Calculated properties

With GGA-PBEsol, we obtain for magnesium metagermanate ilmenite an elastic constant C44 of 85.60 GPa, a Γ-point frequency of the computational cell's topmost phonon branch of 686.4 cm⁻¹, a Poisson's ratio (Voigt–Reuss–Hill average) of 0.264, a longitudinal wave velocity of the polycrystalline aggregate of 7.946 km s⁻¹, a transverse elastic wave velocity in the polycrystal of 4.502 km s⁻¹ and a Debye characteristic temperature from elastic data of 697.0 K. Experimentally, it has a longitudinal speed of sound of 7.97 km/s (ilmenite structure, polycrystal) and a transverse speed of sound of 4.21 km/s (ilmenite structure, polycrystal).
With PET-OMAD-S (machine-learned potential), we obtain for BeAg₂Br₄ [I4̄2m, no. 121] an elastic constant C44 of 7.06 GPa, a Γ-point frequency of the computational cell's topmost phonon branch of 478.9 cm⁻¹, a Poisson's ratio (Voigt–Reuss–Hill average) of 0.383, a longitudinal wave velocity of the polycrystalline aggregate of 2.220 km s⁻¹, a transverse elastic wave velocity in the polycrystal of 0.967 km s⁻¹ and a Debye characteristic temperature from elastic data of 106.8 K.
Calculations on LaYCuZn [F4̄3m, no. 216] with HSE yield an elastic constant C44 of 30.62 GPa, a Poisson's ratio (Voigt–Reuss–Hill average) of 0.276, a longitudinal wave velocity of the polycrystalline aggregate of 3.960 km s⁻¹, a transverse elastic wave velocity in the polycrystal of 2.203 km s⁻¹ and a Debye characteristic temperature from elastic data of 252.3 K.
With PET-MAD-S 1.6 (machine-learned potential), we obtain for BeZn₅Se₆ [P3m1, no. 156] an elastic constant C44 of 26.68 GPa, a Poisson's ratio (Voigt–Reuss–Hill average) of 0.284, a longitudinal wave velocity of the polycrystalline aggregate of 4.505 km s⁻¹, a transverse elastic wave velocity in the polycrystal of 2.473 km s⁻¹ and a Debye characteristic temperature from elastic data of 293.6 K.
Calculations on CuInSe2 [P-4m2] with PET-OMAD-S (machine-learned potential) yield an elastic constant C44 of 29.11 GPa, a Poisson's ratio (Voigt–Reuss–Hill average) of 0.347, a longitudinal wave velocity of the polycrystalline aggregate of 3.890 km s⁻¹, a transverse elastic wave velocity in the polycrystal of 1.882 km s⁻¹ and a Debye characteristic temperature from elastic data of 218.0 K. Experimentally, CuInSe2 (I-42d) has a Poisson's ratio of 0.35 (polycrystal, 295 K, from pulse-echo speeds of sound), a longitudinal speed of sound of 4.143 km/s (polycrystal, 295 K, ultrasonic pulse-echo) and a Debye temperature of 222 K. Experimentally, CuInSe2 (diamond-like, I-42d) has a transverse speed of sound of 2.1 km/s (literature experiment).
Calculations on In3Al2As3Sb2 [R3m] with MACE-MPA-0 (machine-learned potential) yield an elastic constant C44 of 17.03 GPa, a Poisson's ratio (Voigt–Reuss–Hill average) of 0.316, an empirical Vickers hardness estimate of 3.062 GPa, a longitudinal wave velocity of the polycrystalline aggregate of 3.941 km s⁻¹, a transverse elastic wave velocity in the polycrystal of 2.043 km s⁻¹ and a Debye characteristic temperature from elastic data of 220.0 K.
With PET-OMat-S (machine-learned potential), we obtain for SrCoAl6 [P4/mmm] an elastic constant C44 of 50.52 GPa, a Poisson's ratio (Voigt–Reuss–Hill average) of 0.226, a longitudinal wave velocity of the polycrystalline aggregate of 6.162 km s⁻¹, a transverse elastic wave velocity in the polycrystal of 3.667 km s⁻¹ and a Debye characteristic temperature from elastic data of 451.6 K.
Calculations on SrAgAs [P6₃/mmc, no. 194] with PET-OMAD-S (machine-learned potential) yield an elastic constant C44 of 29.00 GPa, a Poisson's ratio (Voigt–Reuss–Hill average) of 0.245, a longitudinal wave velocity of the polycrystalline aggregate of 3.944 km s⁻¹, a transverse elastic wave velocity in the polycrystal of 2.293 km s⁻¹ and a Debye characteristic temperature from elastic data of 262.2 K. Experimentally, it has a Debye temperature of 220 K (single crystal, calorimetric, low-temperature Cp/T fit with T^3 and T^5 terms).
Calculations on BaGa3Mg [I4mm] with PET-OMAD-S (machine-learned potential) yield an elastic constant C44 of 3.45 GPa and a Poisson's ratio (Voigt–Reuss–Hill average) of 0.390.
Calculations on CsSr₂O₆I [R3, no. 146] with SevenNet-0 (machine-learned potential) yield an elastic constant C44 of 23.68 GPa, a Poisson's ratio (Voigt–Reuss–Hill average) of 0.311, a longitudinal wave velocity of the polycrystalline aggregate of 4.388 km s⁻¹, a transverse elastic wave velocity in the polycrystal of 2.296 km s⁻¹ and a Debye characteristic temperature from elastic data of 289.4 K.
Calculations on BaMg₂Cu [R3m, no. 160] with MACE-MPA-0 (machine-learned potential) yield an elastic constant C44 of 12.31 GPa, a Poisson's ratio (Voigt–Reuss–Hill average) of 0.282, a longitudinal wave velocity of the polycrystalline aggregate of 3.434 km s⁻¹, a transverse elastic wave velocity in the polycrystal of 1.891 km s⁻¹ and a Debye characteristic temperature from elastic data of 202.1 K.
With r²SCAN, we obtain for scheelite-type yttrium vanadate an elastic constant C44 of 61.83 GPa, a Γ-point frequency of the computational cell's topmost phonon branch of 846.6 cm⁻¹, a Poisson's ratio (Voigt–Reuss–Hill average) of 0.317, a longitudinal wave velocity of the polycrystalline aggregate of 7.116 km s⁻¹, a transverse elastic wave velocity in the polycrystal of 3.682 km s⁻¹ and a Debye characteristic temperature from elastic data of 538.5 K. Measurements on YVO4 (I41/amd) find a Poisson's ratio of 0.33 (single crystal, Nd-doped).
With MACE-MPA-0 (machine-learned potential), we obtain for Pb₃SnTi₂O₉ [P4mm, no. 99] an elastic constant C44 of 24.03 GPa, a Poisson's ratio (Voigt–Reuss–Hill average) of 0.292, a longitudinal wave velocity of the polycrystalline aggregate of 3.924 km s⁻¹, a transverse elastic wave velocity in the polycrystal of 2.128 km s⁻¹ and a Debye characteristic temperature from elastic data of 288.9 K.
With EAM (force field), we obtain for Mg₂ZrCu [P4/mmm, no. 123] an elastic constant C44 of 56.78 GPa, a Poisson's ratio (Voigt–Reuss–Hill average) of 0.354, a longitudinal wave velocity of the polycrystalline aggregate of 5.635 km s⁻¹, a transverse elastic wave velocity in the polycrystal of 2.680 km s⁻¹ and a Debye characteristic temperature from elastic data of 335.2 K.
Calculations on CoGa₂ [P4/mmm, no. 123] with MACE-MPA-0 (machine-learned potential) yield an elastic constant C44 of 53.47 GPa, a Poisson's ratio (Voigt–Reuss–Hill average) of 0.280, a longitudinal wave velocity of the polycrystalline aggregate of 5.325 km s⁻¹, a transverse elastic wave velocity in the polycrystal of 2.943 km s⁻¹ and a Debye characteristic temperature from elastic data of 397.8 K.
With GGA-PBEsol, we obtain for Ba₂SrRuO₆ [R3̄, no. 148] (remark: not the ground state) an elastic constant C44 of 11.92 GPa and a maximum local spin moment of 1.059 Bohr magnetons.
With PET-OMat-S (machine-learned potential), we obtain for Ca3MoO6 [R-3] an elastic constant C44 of 44.51 GPa, a Poisson's ratio (Voigt–Reuss–Hill average) of 0.301, a longitudinal wave velocity of the polycrystalline aggregate of 6.814 km s⁻¹, a transverse elastic wave velocity in the polycrystal of 3.637 km s⁻¹ and a Debye characteristic temperature from elastic data of 499.6 K.
With PET-MAD-S 1.6 (machine-learned potential), we obtain for Cs₂AuBr [R3m, no. 160] an elastic constant C44 of 8.30 GPa, a Poisson's ratio (Voigt–Reuss–Hill average) of 0.277, a longitudinal wave velocity of the polycrystalline aggregate of 1.898 km s⁻¹, a transverse elastic wave velocity in the polycrystal of 1.055 km s⁻¹ and a Debye characteristic temperature from elastic data of 96.51 K.
Calculations on W₄TiN₅ [P6̄m2, no. 187] with MACE-MPA-0 (machine-learned potential) yield an elastic constant C44 of 126.0 GPa, a Poisson's ratio (Voigt–Reuss–Hill average) of 0.321, a longitudinal wave velocity of the polycrystalline aggregate of 6.711 km s⁻¹, a transverse elastic wave velocity in the polycrystal of 3.445 km s⁻¹ and a Debye characteristic temperature from elastic data of 536.2 K.
Calculations on aluminium niobate (AlNbO₄) [I4̄m2, no. 119] with MACE-MPA-0+D3(BJ) (machine-learned potential) yield an elastic constant C44 of 54.30 GPa, a Poisson's ratio (Voigt–Reuss–Hill average) of 0.344, a longitudinal wave velocity of the polycrystalline aggregate of 7.575 km s⁻¹, a transverse elastic wave velocity in the polycrystal of 3.697 km s⁻¹ and a Debye characteristic temperature from elastic data of 543.8 K.
With PET-OMAD-S (machine-learned potential), we obtain for YScP₂ [R3̄m, no. 166] an elastic constant C44 of 79.69 GPa, a Poisson's ratio (Voigt–Reuss–Hill average) of 0.229, a longitudinal wave velocity of the polycrystalline aggregate of 6.507 km s⁻¹, a transverse elastic wave velocity in the polycrystal of 3.856 km s⁻¹ and a Debye characteristic temperature from elastic data of 468.4 K.
With PET-OMat-S (machine-learned potential), we obtain for Zr₅Co₄Cu [P4/mmm, no. 123] an elastic constant C44 of 33.87 GPa, a Poisson's ratio (Voigt–Reuss–Hill average) of 0.373, a longitudinal wave velocity of the polycrystalline aggregate of 4.773 km s⁻¹, a transverse elastic wave velocity in the polycrystal of 2.150 km s⁻¹ and a Debye characteristic temperature from elastic data of 283.9 K.
With SevenNet-0 (machine-learned potential), we obtain for Ba₂SH₂ [P3̄m1, no. 164] an elastic constant C44 of 15.66 GPa, a Poisson's ratio (Voigt–Reuss–Hill average) of 0.292, a longitudinal wave velocity of the polycrystalline aggregate of 3.466 km s⁻¹, a transverse elastic wave velocity in the polycrystal of 1.878 km s⁻¹ and a Debye characteristic temperature from elastic data of 209.5 K.
Calculations on YCdNS [R3̄m, no. 166] with rVV10 yield an elastic constant C44 of 7.49 GPa.